Compound	Space group	System	Functional	Remark	Result	experiment
trigonal Sn2CdSeTe2	P3m1, trigonal	fixed Sn2GeSeTe2 cell	PBEsol	-	second-order elastic constant C44 25.59 GPa; Poisson's ratio (Voigt–Reuss–Hill average) 0.328; vL (polycrystal) 3.484 km s⁻¹; transverse acoustic velocity vT in polycrystalline form 1.761 km s⁻¹; θD from the mean sound velocity 193.9 K	-
cubic Ga4PN3	P-43m, cubic	-	GFN1-xTB (tight binding)	-	shear modulus (VRH average) 44.58 GPa; modulus of elasticity (Hill average) 113.8 GPa; second-order elastic constant C11 127.5 GPa; second-order elastic constant C12 63.85 GPa; second-order elastic constant C44 55.88 GPa; Poisson's ratio (Voigt–Reuss–Hill average) 0.277	-
triclinic NaMnO2	P-1, triclinic	-	PBEsol+U	-	magnetization M 0.00 Bohr magnetons per atom	-
tetragonal LiPd4PBi2	P4/mmm, tetragonal	fixed LiCo4PBi2 cell	PBEsol	-	density of states N(E) averaged over approximately EF ± 0.2 eV 0.418 states/eV per atom	-
Ge3Si	C2/m	-2% biaxial strain in the (001) plane	Tersoff (force field)	-	mean atomic volume 21.3 Å3/atom	-
Sr2ZrTiO6	P4/mcc	-	rigid-ion Morse (force field)	-	shear modulus (VRH average) 94.79 GPa; modulus of elasticity (Hill average) 237.9 GPa; max. Γ phonon freq. (computed cell) 955.5 cm-1; total energy with respect to the I4/m-ordered phase 9.115 meV atom⁻¹; Poisson's ratio (Voigt–Reuss–Hill average) 0.255; vL (polycrystal) 7.458 km s⁻¹	-
monoclinic GeC3O8	C2, monoclinic	-	optB88-vdW	-	average electron effective mass 0.85 m_0	-
tetragonal BiSc2InN4	P4/mmm, tetragonal	fixed YSc2InN4 cell	PBEsol	-	theoretical electronic band gap 0.00 eV	-
Y4CdAs4S	R3m	-	PET-OMat-S (machine-learned potential)	-	ΔEf -0.95 eV/atom	-
rhombohedral Co3Ag3Sn2	R-3m, rhombohedral	-	PBEsol	-	ΔEf 0.18 eV/atom	-
zinc-blende GeC	F-43m	-	PBEsol	-	average electron effective mass 0.32 m_0	-
zinc-blende InP	F-43m, cubic	shear strain of +3.6% between the [110] and [001] directions	GFN1-xTB (tight binding)	without LO-TO splitting	ω_max(Γ) 336 cm-1	InP (F-43m): highest zone-centre phonon 304 cm⁻¹ (at room temperature, by Raman scattering, on a single crystal)